Simulation summary

| Compound | Space group | System | observed | Method | Remark | E_form [eV per atom] |
|---|---|---|---|---|---|---|
| Li3Zn | Fm-3m | - | - | PET-MAD-S 1.6 (machine-learned potential) | - | -0.09 |
| GaAlNSb | No. 156 | - | - | PBEsol | - | -0.13 |
| In3Ga3P4Sb2 | No. 8 | - | - | r2SCAN | doubtful: it includes the strain energy of another functional's geometry | -0.32 |
| SnMoO5 | No. 6 | - | - | PBEsol | - | -1.74 |
| LaFeO3 | R-3c | started as R3c | LaFeO3 (Pnma): formation enthalpy -1374 kJ/mol (298 K) | PBE | doubtful: it includes the strain energy of another functional's geometry | -2.34 |
| MoAg | No. 187 | - | - | LDA | doubtful: it includes the strain energy of another functional's geometry | 0.48 |
| CaBiS2F | P4/nmm | - | - | PBEsol+D3(BJ) | - | -1.98 |
| LaAu3Al7 | No. 167 | - | - | MACE-MPA-0 (machine-learned potential) | - | -0.52 |